Simulation summary

Formula, Space group, Case, Theory, Remark, Mean atomic volume [A^3/atom], experimental value
rhombohedral Ni1 O9 P3 Rb1, "R3, No. 146", -, PBE, -, 15.8, -
hexagonal Bi2 In3 K3, "P-6m2, No. 187", -, r2SCAN, "doubtful: the k-mesh, or the interpolation on it, may be too coarse", 38.3, -
fluorite-type CoSi₂, -, +3% axial strain in the [110] direction, PBE, -, 13.1, unstrained CoSi2 (Fm-3m): volume 12.87 Å³/atom (diffraction)
orthorhombic Ge1 S1 Se1 Sn1, "Pmc2₁, No. 26", -, rVV10, -, 25.6, -
hexagonal Na₃Bi, "P6₃/mmc, No. 194", -, r2SCAN, -, 30.6, -
CdZn3O4, P1, -, WC, -, 12.8, -
NiAs-type PtPb, -, -, PBEsol, -, 21.9, volume 21.49 Å³/atom (diffraction)
rhombohedral Bi1 Ga1 Mn2 Pt2, "R3m, No. 160", antiferromagnetic order between adjacent (0001) planes, PBEsol, -, 19.2, -
trigonal S1 Se1 W1, "P-3m1, No. 164", -, GFN1-xTB (tight binding), -, 17.9, -
MgSnO2, P21/m, -0.5% uniaxial strain along [010], MACE-MPA-0 (machine-learned potential), -, 16.5, -
orthorhombic Au1 Pb4, "Ccce, No. 68", starting from the Aba2 structure, PBEsol, -, 28.2, -
NaSnP, P4/nmm, -, r2SCAN, -, 26.7, -